| compound | space group | system | functional | result | measured |
|---|---|---|---|---|---|
| PtCuGa | F-43m | on the lattice of PtCuAl | DFT (PBEsol) | DOS near E<sub>F</sub> (about ±0.2 eV) 0.415 states/eV per atom; average v<sub>F</sub> 9.149 10⁵ m/s | - |
| Co | Fm-3m | - | r2SCAN meta-GGA | DOS near E<sub>F</sub> (about ±0.2 eV) 0.735 states/eV per atom; average v<sub>F</sub> 5.078 10⁵ m/s; electron spin polarization in an energy window around E<sub>F</sub> -67.40 %; largest local magnetic moment (spin contribution) 1.872 Bohr magnetons | Co (cubic close-packed (fcc), nanocrystalline, Fm-3m): ordered moment 1.8 μB (film, 21.6 nm, for Co, 300 K, SQUID magnetometry) |
| WMo<sub>3</sub>N<sub>4</sub> | P-3m1, #164 | +4.5% (0001) biaxial strain, out-of-plane dimension fixed | optB88-vdW | DOS near E<sub>F</sub> (about ±0.2 eV) 0.449 states/eV per atom | - |
| chromium sesquiselenide | R-3, #148 | +1.5% uniaxial deformation along [0001] | DFT (PBEsol) | DOS near E<sub>F</sub> (about ±0.2 eV) 0.144 states/eV per atom; largest local magnetic moment (spin contribution) 2.538 Bohr magnetons; ΔE vs. the undeformed cell 0.801 meV atom⁻¹; uniaxial stress (tension positive) 0.977 GPa | unstrained Cr2Se3 (R-3): ordered moment 2.6 μB (for Cr, 6.5 K, quoted from the magnetic structure study of Adachi et al.) |
| La<sub>3</sub>GaN<sub>4</sub> | Pm-3m, #221 | - | r2SCAN meta-GGA | DOS near E<sub>F</sub> (about ±0.2 eV) 0.301 states/eV per atom | - |
| IrCo2Ga3 | P4/mmm | at 6 GPa | DFT (PBEsol) | DOS near E<sub>F</sub> (about ±0.2 eV) 0.422 states/eV per atom; electron spin polarization in an energy window around E<sub>F</sub> 20.51 %; largest local magnetic moment (spin contribution) 0.289 Bohr magnetons | - |
| GaAlNAs | P3m1, #156 | under biaxial strain of -1.6% in the (0001) plane | DFT-LDA | DOS near E<sub>F</sub> (about ±0.2 eV) 0.158 states/eV per atom | - |
| WTiO<sub>4</sub> | Cmmm, #65 | shear strain of +4.5% between the [010] and [100] directions | DFT (PBEsol) | DOS near E<sub>F</sub> (about ±0.2 eV) 0.585 states/eV per atom; ΔE vs. the undeformed cell 3.187 meV atom⁻¹; shear stress τ 2.132 GPa | - |